Calculations on Pb2TiRuO6 (Pmm2) (+1.6% biaxial strain in the (001) plane) with PBE yield a largest on-site spin moment of 0.325 μ_B, an energy relative to the unstrained structure of 3.831 meV/atom and an avg. in-plane stress (+ = tension) of 2.993 GPa. With PBEsol, we obtain for Ba2TiVS6 (P-3m1, no. 164) (+1% biaxial strain in the (0001) plane) a largest on-site spin moment of 0.242 μ_B. With PBE+U, we obtain for Ni4Pb2O9F2 (C2/m, no. 12) a largest on-site spin moment of 1.490 μ_B. Calculations on GdWO4Cl (C2/m, no. 12) with PBE+U yield a largest on-site spin moment of 6.840 μ_B. Calculations on Ag3V2CrO6 (C2/m) with PBE+U yield a largest on-site spin moment of 2.940 μ_B. With PBE+U, we obtain for MnZn3Fe8O16 (P-4m2) a largest on-site spin moment of 4.470 μ_B. Calculations on CdMnO2 (R-3m, no. 166) (+2.25% biaxial strain in the (0001) plane, other dimensions held) with PBE (remark: not the ground state) yield a largest on-site spin moment of 4.423 μ_B, an energy relative to the unstrained structure of 11.22 meV/atom, an avg. in-plane stress (+ = tension) of 6.376 GPa and an average electron speed at the Fermi level of 2.360 10⁵ m/s. With PBE, we obtain for ZrV2Cu4Si6 (I4/mmm, no. 139) a largest on-site spin moment of 0.000 μ_B. Calculations on RbCoVO4 (Pna21) with r2SCAN yield a largest on-site spin moment of 2.590 μ_B. Calculations on Ag2MnV3O10 (Pm, no. 6) with PBE+U yield a largest on-site spin moment of 3.750 μ_B. Calculations on Sr3PtCrO6 (C2/c, no. 15) with r2SCAN yield a largest on-site spin moment of 3.630 μ_B. With PBEsol, we obtain for AgCrZrS4 (P2/m, no. 10) a largest on-site spin moment of 2.746 μ_B. Calculations on CaMnO2 (C2/m, no. 12) with LDA yield a largest on-site spin moment of 4.322 μ_B. Calculations on YCo6Ge6 (Cmcm, no. 63) with PBE yield a largest on-site spin moment of 0.000 μ_B. Calculations on Sr2RuSnO6 (I4/m, no. 87) with HSE06 yield a largest on-site spin moment of 1.566 μ_B. Calculations on FePS3 (C2/m, no. 12) with rVV10 (remark: not the ground state) yield a largest on-site spin moment of 3.183 μ_B. In the lab, it shows an ordered moment of 4.52 μB (monoclinic layered, single crystal, for Fe, 2 K, single-crystal neutron diffraction). Calculations on Ni4OF6 (P6_3mc, no. 186) with r2SCAN yield a largest on-site spin moment of 1.760 μ_B. Calculations on Cu2CoMnO4 (I-4m2, no. 119) (+1% biaxial strain in the (001) plane) with LDA+U yield a largest on-site spin moment of 3.958 μ_B. With PBE+U, we obtain for Gd2Ru3Tl9 (Cmcm, no. 63) a largest on-site spin moment of 6.980 μ_B. Calculations on SbReVO6 (P2_1, no. 4) with PBE+U yield a largest on-site spin moment of 1.880 μ_B. With PBE+U, we obtain for Fe3WO6 (P-1, no. 2) a largest on-site spin moment of 3.740 μ_B. With PBE+U, we obtain for GdIr3B4 (P63/m) a largest on-site spin moment of 6.860 μ_B. With PBE, we obtain for Sc6Fe16Ge7 (Fm-3m, no. 225) a largest on-site spin moment of 1.370 μ_B. With PBE+U, we obtain for AgNiP2O7 (Cc, no. 9) a largest on-site spin moment of 1.800 μ_B.